Calculated properties

Al2Cu2S3Se in C2, Pb at the Al position, 1-in-8 replacement; SCAN+rVV10 (remark: doubtful: it includes the strain energy of another functional's geometry); ΔE_sub: 3.20 eV
RhPt2Bi4 intermetallic in C2/m; HSE; density of electronic states g(E) within roughly 0.2 eV on either side of the Fermi level: 0.393 states/eV per atom
La3Ag2Zn intermetallic in P4/mmm, (110) facet, 10.6-Å-thick slab; WC; electron work function: 2.19 eV
TaNb8 intermetallic in I4/mmm; GGA-PBEsol; density of electronic states g(E) within roughly 0.2 eV on either side of the Fermi level: 1.443 states/eV per atom; shear modulus (VRH average): 33.69 GPa; Young's modulus (Voigt–Reuss–Hill average): 95.28 GPa; elastic constant C11: 267.0 GPa; elastic constant C12: 145.4 GPa; elastic constant C13: 142.8 GPa
Co6Ni7Cu intermetallic in P3m1; AM05 (remark: doubtful: it includes the strain energy of another functional's geometry); formation enthalpy: 0.01 eV atom⁻¹
barium strontium calcium oxide Ba2SrCaO4 in P2/m, neutral vacancy on the Ba sublattice (site 1 of 2), 32-atom host supercell, chemical potentials taken from the elemental phases; r²SCAN+D4; E_f: 6.63 eV
Mo2Y2Ge2C (100) in C2/m, 13.7-Å-thick slab; MACE-MPA-0 (machine-learned potential); surface energy: 2.34 J m-2
Ti5Ru4Al intermetallic in P4/mmm, neutral vacancy on the Al sublattice, 40-atom host supercell, chemical potentials taken from the elemental phases; SG4 (remark: doubtful: it includes the strain energy of another functional's geometry); E_f: 2.03 eV
HgZnS2 in Cm, (010) surface, 3.9 Å film; HISS; conduction band minimum below the vacuum level: 3.54 eV
AgHS in Aem2, sheet, 1 monolayer; r²SCAN+D3(BJ); hole eff. mass (directional harmonic avg.): 0.463 m₀
Ca3CePd4 intermetallic in P4/mmm; GGA-PBEsol; density of electronic states g(E) within roughly 0.4 eV on either side of the Fermi level: 1.306 states/eV per atom; spin polarization near EF: 36.78 %; maximum spin magnetic moment on a single atom: 0.513 μ_B
hafnium titanium tantalum germanide HfTiTa2Ge2 in I4mm, (100) facet, 5.7-Å-thick slab; HSE; electron work function: 3.99 eV
magnesium zirconium nitride MgZr2N in R3m, neutral vacancy on the N sublattice, 28 atoms per supercell; HSE; density of electronic states g(E) within roughly 0.4 eV on either side of the Fermi level: 0.461 states/eV per atom
Ti4CoCu3 intermetallic in I4mm; r²SCAN; unit-cell parameter a: 4.314 Å; length of lattice vector c: 11.90 Å
Li5CuO4 in P-1; r²SCAN+D3(BJ) (remark: doubtful); hole eff. mass (directional harmonic avg.): 2.315 m₀
CrPt6Ga intermetallic in P4/mmm, Zn at the Ga position, 1-in-4 replacement; r²SCAN; density of electronic states g(E) within roughly 0.4 eV on either side of the Fermi level: 0.889 states/eV per atom; spin polarization near EF: 38.55 %; total magnetization of the cell: 11.33 μ_B; maximum spin magnetic moment on a single atom: 3.193 μ_B
Ag3Al intermetallic in C2/c, neutral vacancy on the Ag sublattice (next to 8 Ag and 4 Al), Ag-rich environment, 32 atoms per supercell; PET-OMAD-S (machine-learned potential); E_f: 0.92 eV
half-Heusler RhTiSb (110), 4.3-Å-thick slab; LDA; valence band maximum below the vacuum level: 4.54 eV
vanadium cobalt nickel silicide VCoNi2Si5 in Imm2; HSE (remark: doubtful: it includes the strain energy of another functional's geometry); formation enthalpy: -0.38 eV atom⁻¹
Ca6HfSe2S6 in Fm-3m; evGW0@r²SCAN; calculated bandgap: 4.12 eV
BaAg2GaSn intermetallic in P4/nmm, Mg at the Sn position, doped with 12.5% magnesium; r²SCAN+SOC; density of electronic states g(E) within roughly 0.4 eV on either side of the Fermi level: 0.469 states/eV per atom
Ba2ZrTiO6 in Fm-3m, neutral F interstitial, 30-atom cell; HSE; calculated maximum gap around the Fermi energy: 3.041 eV; calculated HOMO-LUMO gap: 3.041 eV; total magnetization of the cell: 1 μ_B; maximum spin magnetic moment on a single atom: 0.590 μ_B [measured: undoped Ba2ZrTiO6 (alloy, Pm-3m): band gap = 3.3 eV (diffuse reflectance)]
Mg3YPd4 intermetallic in P4/mmm; r²SCAN; unit-cell parameter a: 4.640 Å; length of lattice vector c: 6.425 Å
lanthanum copper oxide LaCuO3 in R-3c, Bi at the Cu position, 1-in-8 replacement; r²SCAN; density of electronic states g(E) within roughly 0.4 eV on either side of the Fermi level: 0.253 states/eV per atom
CaY4Rh5 intermetallic in P4/mmm, (101) facet, 10.0-Å-thick slab; r²SCAN; mean nearest-neighbor separation: 2.751 Å; extent of the slab's atomic coordinates along the surface normal: 9.055 Å; shortest interatomic distance d_min: 2.625 Å
In5Al3N8 in Pm, C substituting for N (site 1 of 6), 1 in 16; LDA (remark: doubtful: it includes the strain energy of another functional's geometry); ΔE_sub: 4.30 eV
Ni7Sn8 in P2/m, neutral Ni vacancy (site 1 of 5), 30-atom cell; r²SCAN; density of electronic states g(E) within roughly 0.4 eV on either side of the Fermi level: 0.404 states/eV per atom
CuKCs4O2Se in P4/mmm, I at the Se position, 1-in-4 replacement; r²SCANh (remark: doubtful); total magnetization of the cell: 1 μ_B
GaAlN2 in P4/nmm, neutral Al vacancy, 32-atom cell; r²SCAN; calculated maximum gap around the Fermi energy: 1.916 eV; calculated HOMO-LUMO gap: 0.000 eV
HfTi2Te6, sheet; GGA-PBEsol; electron work function: 4.95 eV
Nb8CN3 in P-3m1, Cl at the N position (site 2 of 2), 1-in-12 replacement; GGA-PBEsol; density of electronic states g(E) within roughly 0.4 eV on either side of the Fermi level: 0.461 states/eV per atom
Sc4Te3SeCl4 in Fmm2; HSE06+D3; mean separation ⟨d⟩ between tellurium and its 4 closest neighbors: 2.894 Å